Simulation summary

According to PET-MAD-S 1.6 (machine-learned potential), ordered Ga0.4Al0.6 (space group C2/m, no. 12) (-2.4% biaxial strain in the (001) plane) has a V/N of 16.0 A^3/atom.

At the GGA-PBEsol level, NbW6MoPt4 (space group Pm, no. 6) shows a V/N of 15.6 A^3/atom.

At the GGA-PBEsol level, NbWO4 (space group Cmmm, no. 65) (+1.2% biaxial strain in the (001) plane) shows a V/N of 11.5 A^3/atom.

At the rev-vdW-DF2 level, iron ditelluride (FeTe2) (space group P6_3/mmc, no. 194) shows a V/N of 23.6 A^3/atom. Measurements on FeTe2 (Pnnm) find a volume of 21.44 Å³/atom (diffraction).

At the LDA level, rock-salt BaS (space group Fm-3m) (at 3 GPa) shows a V/N of 29.4 A^3/atom. Measurements on BaS (Fm-3m) at ambient pressure find a volume of 32.58 Å³/atom (diffraction).

According to r²SCAN, wurtzite beryllium oxide (space group P6_3mc, no. 186) has a V/N of 6.9 A^3/atom. Measurements on BeO (P63mc) find a volume of 6.90 Å³/atom (diffraction).

According to GGA-PBEsol, BaTiO2S (space group P4/mmm, no. 123) (at 2.5 GPa) has a V/N of 15.6 A^3/atom.

According to SevenNet-0 (machine-learned potential), HfZrTa3NbC6 (space group Cm, no. 8) has a V/N of 11.7 A^3/atom.

According to GGA-PBE, ordered W0.5Mo0.5N (space group P3m1, no. 156) has a V/N of 10.2 A^3/atom.

According to GFN1-xTB (tight binding), WMoS2Se2 (space group P3m1, no. 156) (-2% biaxial strain in the (0001) plane) has a V/N of 17.6 A^3/atom.

At the GGA-PBE level, TaMo3 (space group Cmmm, no. 65) shows a V/N of 16.4 A^3/atom.

At the GGA-PBE level, In2Ga2S3Se (space group Pm, no. 6) shows a V/N of 24.9 A^3/atom.

At the GGA-PBEsol level, SnWO5 (space group Pmc2_1, no. 26) (+1% biaxial strain in the (100) plane) shows a V/N of 16.8 A^3/atom.

According to GGA-PBEsol, ordered Ge0.25Si0.75 (space group C2/m, no. 12) (at 2 GPa) has a V/N of 20.2 A^3/atom.

At the GGA-PBE level, Ge5Si (space group P3m1) shows a V/N of 23.4 A^3/atom.

According to GGA-PBEsol, HfTi2Nb2N5 (space group R3m, no. 160) (-1% uniaxial strain along [11-20]) has a V/N of 10.2 A^3/atom.